[HSE06, corrected for spin-orbit coupling] PbFeO(BO3) (space group Pnma): computed energy band gap = 3.55 eV
[SCAN] Ba2In2Se5 (space group Pbca): computed minimum direct band gap = 1.86 eV
[HSE06 hybrid DFT] CeRu4P12 (space group Im-3) (remark: in its own antiferromagnetic order): magnetization M = 0.00 μB per atom
[DFT (PBE)] perovskite potassium trifluorocobaltate(II) (space group Pm-3m): a = 4.115 angstrom; vs measured: a = 4.08 Å (perovskite, cubic perovskite cell)
[r2SCAN meta-GGA] B3 aluminum monophosphide: orientation-averaged shear modulus G = 51.6 GPa, polycrystalline elastic modulus E = 130 GPa, Poisson's ratio (polycrystalline average) = 0.260, c11 = 137 GPa, c12 = 67.0 GPa, c13 = 67.0 GPa
[optB88-vdW] fluorite-type AuGa2: ΔE_f = -0.22 eV per atom
[r2SCANh] Rb3Nb2AsSe11 (space group Cc): ΔE_f = -0.90 eV per atom
[HSEsol] strontium dinitrate (space group Pa-3): computed energy band gap = 6.00 eV
[B3LYP] BaCu2GeS4 (space group P3_121), on the r2SCAN structure: computed energy band gap = 2.64 eV; vs measured: band gap = 2.47 eV (powder)
[HLE17] ferberite (ferrous tungstate) (space group P2/c), on the r2SCAN+U structure: computed minimum direct band gap = 0.85 eV
[DFT-LDA] antifluorite K2Se (space group Fm-3m): mean atomic volume = 34.5 Å³ per atom; vs measured: volume = 37.69 Å³/atom (diffraction)
[optB86b-vdW] nickel(II) niobate (space group Pbcn): computed minimum direct band gap = 1.30 eV; vs measured: band gap = 2.2 eV (columbite-type orthorhombic)
[optB86b-vdW] triuranium silicide (space group I4/mcm): magnetization M = 0.00 μB per atom
[vdW-DF2] antifluorite diberyllium boride: mean atomic volume = 8.0 Å³ per atom; vs measured: volume = 8.49 Å³/atom (diffraction)
[DFT (PBE)] K3Cr2P3S12 (space group P2_1/c) (remark: it relaxed far from the starting structure): mean atomic volume = 29.0 Å³ per atom; vs measured: volume = 25.68 Å³/atom (diffraction)
[r2SCAN0] KSb5S8 (space group Pc): ΔE_f = -0.48 eV per atom
[r2SCAN0] Rb3Ti3O(PO4)3(P2O7) (space group Pca2_1): a = 18.255 angstrom, b = 6.276 angstrom, c = 14.751 angstrom; vs measured: a = 18.297, b = 6.304, c = 14.794 Å (orthorhombic, single crystal, 296.15 K, single-crystal XRD, on the paper's own axes)
[r2SCAN0] Tl2CdSnSe4 (space group I-42m): computed energy band gap = 2.12 eV; vs measured: band gap = 1.39 eV (optical)
[MS2] Rb3Ta2AsS11 (space group Cc): a = 14.537 angstrom, b = 13.174 angstrom, c = 9.725 angstrom, lattice parameter β = 98.42 °
[rev-vdW-DF2] inverse spinel diiron nickel tetraoxide (space group Imma): ΔE_f = -1.28 eV per atom; vs measured: NiFe2O4 (alloy, Fd-3m): formation enthalpy = -1071 kJ/mol, or -1.585 eV/atom (298.15 K, assessed experimental thermochemistry)
[B3LYP] Li4GeS4 (space group Pnma): a = 14.101 angstrom, b = 7.824 angstrom, c = 6.303 angstrom; vs measured: a = 14.034, b = 7.755, c = 6.15 Å (diffraction, on the paper's own axes)
[r2SCAN0] sodium β-alumina (NaAl11O17): a = 5.560 angstrom, c = 22.452 angstrom; vs measured: a = 5.594, c = 22.53 Å (β-alumina)
[r2SCAN+rVV10] Eu9MgB20O41S2 (space group P63/m): Eu spin moment = 6.35 μ_B
[vdW-DF-cx] L21 Pd2ZrIn: mean atomic volume = 17.5 Å³ per atom